Computed values

r2SCAN+SOC gives Ir<sub>2</sub>AgAuSn<sub>8</sub> [I4/mmm] a volume per atom of 23 Å³/atom. optPBE-vdW predicts that Pd<sub>8</sub>Al [I4/mmm] has a volume per atom of 15 Å³/atom. r2SCAN gives Ti<sub>2</sub>Mg [Cmcm] a volume per atom of 18 Å³/atom. r2SCAN predicts that Be<sub>2</sub>Zn<sub>3</sub>Se<sub>5</sub> [R3m] has a volume per atom of 21 Å³/atom. PBEsol predicts that GeO2 [Pa-3] has a volume per atom of 9 Å³/atom. Measurements on GeO2 (P42/mnm) find a volume of 9.20 Å³/atom (diffraction). PBEsol predicts that Ru<sub>2</sub>Mo<sub>3</sub>N<sub>5</sub> [P-6m2] has a volume per atom of 10 Å³/atom. PBEsol predicts that Heusler HfNi<sub>2</sub>Ga has a volume per atom of 14 Å³/atom. In the lab, HfNi2Ga (Fm-3m) shows a volume of 13.81 Å³/atom (diffraction). HSE12 predicts that TiMnCoSn [F-43m] has a volume per atom of 13 Å³/atom. r2SCAN+rVV10 predicts that Mg<sub>5</sub>ZnTe<sub>6</sub> [P-31m] (-1% uniaxial strain along [0001]) has a volume per atom of 25 Å³/atom. HSE06 gives ordered ZrSi<sub>0.75</sub>Ge<sub>1.25</sub> [Cm] a volume per atom of 17 Å³/atom. r2SCAN gives Ca<sub>2</sub>Cu<sub>2</sub>SiGe [P-6m2] a volume per atom of 20 Å³/atom. vdW-DF2 predicts that niobium(IV) oxide [R3m] has a volume per atom of 13 Å³/atom. Experimentally, NbO2 (I41/a) has a volume of 11.69 Å³/atom (diffraction). BEEF-vdW gives Eu<sub>2</sub>Ag<sub>2</sub>Al [Immm] a volume per atom of 26 Å³/atom. mBEEF gives ordered Sn<sub>0.25</sub>Si<sub>0.75</sub> [Imm2] a volume per atom of 23 Å³/atom. rVV10 gives W<sub>2</sub>MoS<sub>5</sub>Te [P3m1] a volume per atom of 20 Å³/atom. HSE06 predicts that Ag<sub>7</sub>Sn [Fm-3m] (+0.5% biaxial strain in the (111) plane) has a volume per atom of 18 Å³/atom. HSE06 gives KAlSiO<sub>4</sub> [I-4] a volume per atom of 16 Å³/atom. In experiments on KAlSiO4 (P63), the volume is 14.32 Å³/atom (diffraction). PBEsol gives Sc2GaN3 [I4/mmm] a volume per atom of 11 Å³/atom. TM predicts that MoSbF<sub>6</sub> [R-3] has a volume per atom of 15 Å³/atom. r2SCAN+rVV10+SOC predicts that BaSi<sub>6</sub>N<sub>8</sub>O [Imm2] has a volume per atom of 12 Å³/atom. PBEsol gives CsPbSb [P3m1] a volume per atom of 41 Å³/atom. HSE06 predicts that Sn<sub>4</sub>PbS<sub>2</sub>Se<sub>3</sub> [Imm2] has a volume per atom of 27 Å³/atom. r2SCAN+D3(BJ) gives 2H-tungsten disulphide (at 6 GPa) a volume per atom of 17 Å³/atom. In the lab, WS2 (P63/mmc) at ambient pressure shows a volume of 17.68 Å³/atom (diffraction). LDA predicts that MoPt2-type CrNi<sub>2</sub> [Immm] has a volume per atom of 10 Å³/atom.